Simulation summary

crystal  symmetry  system  theory  remark  result  measured
tetragonal gold(III) phosphate  I-4  -  HSE06  -  volume 12.7 Å³ per atom  -
tetragonal AgHfInZn  P4mm  -  HISS  -  computed E<sub>gap</sub> 0.00 eV  -
NaSnAs  R3m  -  MACE-MPA-0 (machine-learned potential)  -  C<sub>44</sub> 10.21 GPa; Hill-averaged Poisson ratio 0.276; longitudinal sound speed in the polycrystalline material 3.382 km/s; speed of sound (shear waves, polycrystal) 1.880 km/s; Debye temperature (elastic) 206.9 K  -
rhombohedral Hg<sub>2</sub>S<sub>4</sub>SeZn<sub>3</sub>  R3m  -  PET-OMAD-S (machine-learned potential)  -  E<sub>f</sub> -0.52 eV atom⁻¹  -
orthorhombic tantalum phosphide  Pnma  -  AM05  -  volume 15.6 Å³ per atom  -
Mg2OS  Pmmn  +0.8% biaxial strain in the (001) plane  PBEsol  -  ΔE vs. the undeformed cell 0.900 meV atom⁻¹; mean in-plane stress (negative in compression) 1.573 GPa  -
trigonal Ga<sub>2</sub>Pt<sub>2</sub>Zn  P-3m1  -  HSE06  -  computed E<sub>gap</sub> 0.00 eV  -
tetragonal LaLu<sub>2</sub>Zn  P4mm  -  N12  -  volume 27.4 Å³ per atom  -
orthorhombic AgHS  Aem2  -1.5% biaxial strain parallel to (100)  LDA  doubtful: it relaxed to a cell whose proportions differ from the given one's by over 8%  ΔE vs. the undeformed cell 0.382 meV atom⁻¹; mean in-plane stress (negative in compression) -0.265 GPa  -
cubic selenium hexafluoride  Im-3m  at p = 8 GPa  HSE06+D3  without LO-TO splitting  ω<sub>max</sub>(Γ) 801 1/cm  -
Li2Ba2SbBi  P-6m2  -  r2SCAN  -  direction-averaged hole mass m<sub>h</sub> (harmonic mean) 0.237 m0  -
H4GeNCl3  R3  at 1 GPa  r2SCAN+D3(BJ)  without LO-TO splitting  ω<sub>max</sub>(Γ) 3411 1/cm  -
hexagonal rubidium orthoarsenate  P6<sub>3</sub>  -  HSE06  -  computed E<sub>gap</sub> 3.93 eV  -
tetragonal MgScZr<sub>2</sub>  P4mm  -  PBEsol  -  incompressibility 68 GPa  -
cubic magnesium orthogermanate  Fd-3m  +2% (001) biaxial strain, out-of-plane dimension fixed  PBEsol  without LO-TO splitting  ω<sub>max</sub>(Γ) 709 1/cm  unstrained Mg2GeO4 (Fd-3m): highest zone-centre phonon = 777 cm⁻¹ (powder, Raman)
cubic OPb<sub>2</sub>SSr<sub>6</sub>  Fm-3m  -  SOGGA11  -  volume 34.0 Å³ per atom  -
trigonal AsMg<sub>2</sub>PSr  P3m1  periodic 1/1 multilayer  SOGGA  -  E<sub>f</sub> -0.90 eV atom⁻¹  -
rutile GeO2  P42/mnm  -2.25% biaxial strain in the (110) plane, other dimensions held  PBEsol  -  frequency of the lowest Γ-point optical mode (negative values denote imaginary frequencies) 117.1 1/cm; average electronic part of the relative permittivity 4.223; directionally averaged long-wavelength refractive index 2.055  unstrained GeO2 (P42/mnm): electronic permittivity = 4.1 (in the basal plane); unstrained GeO2 (tetragonal, rutile, P42/mnm): refractive index = 2.05
orthorhombic AlCuSc<sub>2</sub>  Amm2  -  PBEsol  -  frequency of the lowest Γ-point optical mode (negative values denote imaginary frequencies) 131.6 1/cm  -
orthorhombic K<sub>2</sub>PtS<sub>2</sub>  Cmc2<sub>1</sub>  -  r2SCAN  -  ε<sub>s</sub> 8.2  -
tetragonal BaFScSi  P4/nmm  +1.5% (100) biaxial strain, out-of-plane dimension fixed  HISS  -  computed lowest direct band-gap energy E<sub>dir</sub> 1.583 eV; ΔE vs. the undeformed cell 3.638 meV atom⁻¹; mean in-plane stress (negative in compression) 1.500 GPa  -
hexagonal AgGaHf  P-6m2  -  PET-OMAD-S (machine-learned potential)  -  frequency of the lowest Γ-point optical mode (negative values denote imaginary frequencies) 81.97 1/cm  -
rock-salt GaTe  Fm-3m  +0.75% biaxial strain in the (001) plane  LDA  -  volume 24.6 Å³ per atom  unstrained GaTe (C2/m): volume = 29.94 Å³/atom (diffraction)
tetragonal AuHfPd<sub>2</sub>  I4/mmm  -  r2SCAN  -  frequency of the lowest Γ-point optical mode (negative values denote imaginary frequencies) 100.3 1/cm  -
monoclinic Br<sub>4</sub>S<sub>4</sub>TiZr  C2  -  PBEsol+DMFT  -  largest long-lived d-shell local moment in the paramagnetic state 0.040 μ_B; largest instantaneous d-shell magnetic moment 1.411 μ_B  -
tetragonal SSe<sub>4</sub>Zn<sub>5</sub>  I4/mmm  -  HSE06  -  computed E<sub>gap</sub> 0.00 eV  ZnS0.2Se0.8 (P63mc): band gap = 2.84 eV (nanostructure, UV-vis absorption edge)
cubic Ca<sub>4</sub>Po<sub>3</sub>S  Pm-3m  -  PBEsol+SOC  -  conduction-band effective mass 0.31 m0  -
trigonal Au<sub>2</sub>CrO<sub>2</sub>  P-3m1  using the Ag<sub>2</sub>CrO<sub>2</sub> cell parameters  HSE06  without LO-TO splitting  ω<sub>max</sub>(Γ) 603 1/cm  -
tetragonal RhTi<sub>2</sub>  I4/mmm  -0.5% biaxial strain parallel to (100)  HSE06  -  computed E<sub>gap</sub> 0.00 eV  unstrained RhTi2 (phase not stated): band gap = 0 eV (a metal, no gap)
tetragonal Co<sub>2</sub>CrSe<sub>4</sub>  P-42m  using the Co<sub>2</sub>CrS<sub>4</sub> cell parameters  rVV10  -  near-Fermi-level density of states (DOS, window half-width ≈ 0.2 eV) 0.832 states/eV per atom; spin polarisation in the vicinity of the Fermi level 39.01 %; maximum spin magnetic moment on a single atom 0.695 μ_B  -
rhombohedral BaHSb  R3m  -  r2SCAN-L  -  volume 30.3 Å³ per atom  -
tetragonal CaNi<sub>4</sub>P<sub>2</sub>Si  P4/mmm  -  HSE06  -  computed E<sub>gap</sub> 0.00 eV  -